Simulation summary

Formula	Symmetry	Case	Theory	Remark	Calculated band-gap energy [eV]	experiment
GaAl3N2P2	Pm	+4.5% uniaxial deformation along [001]	TASK	-	1.5	-
Na2CdSTe	P3m1	sheared by +3.38% between the [1-100] and [0001] axes	DD-r2SCANH	-	2.8	-
SiO2	P21	-	HSE06	-	7.4	SiO2 (phase not stated): band gap = 9.0 eV (300 K)
Mg2Hg3S4Te	R3m	-	HSE06	-	0.4	-
PdSe2F	C2221	+2% uniaxial deformation along [100]	r2SCAN+rVV10	-	0.0	-
Li6PO5I	F-43m	-	GGA-PBEsol	-	5.2	-
InAlTe2	C2/m	-	HSEsol	-	0.0	-
HgZn2Te3	P3m1	-	HSE06	-	1.1	-
V3ZnCu	I4mm	-	HSE06	-	0.0	-
Ag3SbO4	P-43n	-1% uniaxial deformation along [110]	r²SCAN	-	0.0	-
In3GaAlSb5	R3m	sheared by +3% between the [0001] and [1-100] axes	HSE06	-	0.3	-
RbNaZn2Sb2	P-3m1	-	r²SCAN	-	1.0	-
Ga3BP3Sb	Amm2	-	HSEsol+SOC	-	1.4	-
AgAuAl2O4	P-6m2	+1% uniaxial deformation along [0001]	PBEsol+D3	-	0.5	-
CsTlInNbTe4	I222	-	TASK	-	1.7	-
Li3Au3H4F2	Cm	-	HSE06	-	1.8	-
B2AsSb	R3m	-	r2SCANh	-	1.3	-
MgCdZn3S5	R3m	-1% uniaxial deformation along [1-100]	LDA	-	1.4	-
AlB2-type magnesium diboride	-	-	r2SCAN+SOC	-	0.0	band gap = 0 eV (a metal, no gap)
Zn2SeTe	P-4m2	+1.5% uniaxial strain along [001], other dimensions held	HSE03	-	1.7	unstrained ZnSe0.5Te0.5 (alloy, F-43m): band gap = 2.3 eV
RbCdBiI6	P312	at 4.5 GPa	HSE06	-	3.3	-
NaAgCdGeSe4	I-4	-	GGA-PBEsol	-	0.7	-
Sc4HfCu	P4/mmm	with the lattice vectors of Sc4HfAg	HSE06	-	0.0	-
kesterite CZTSe	I-4	under biaxial strain of -0.5% in the (100) plane	r²SCAN	doubtful: the gap is so narrow that the bands may be crossed or inverted	0.1	unstrained Cu2ZnSnSe4 (tetragonal (kesterite or stannite), I-4): band gap = 0.95 eV (300 K, spectroscopic ellipsometry)
Na2PbGeTe2Se2	Fmm2	-	r2SCAN+rVV10	-	1.1	-
BaMnWO6	P312	-	evGW@r2SCAN	-	4.6	-
Cd3ZnSe4	I-42m	-	DD-RSH-CAM	-	2.0	-
GaAl2Sb3	P31m	-	HLE17	-	0.7	-
In4AlN2Sb3	R3m	-	r2SCAN+D3(BJ)-ATM	-	0.0	-
Sc3Ga2Al2N7	R-3m	with the lattice vectors of Sc3In2Al2N7	r²SCAN	-	0.9	-
karrooite (magnesium dititanate)	-	-	PBEsol+DMFT	-	4.2	band gap = 3.4 eV (pseudobrookite)
Mg4RhAg	P4/mmm	-	HSE06	-	0.0	-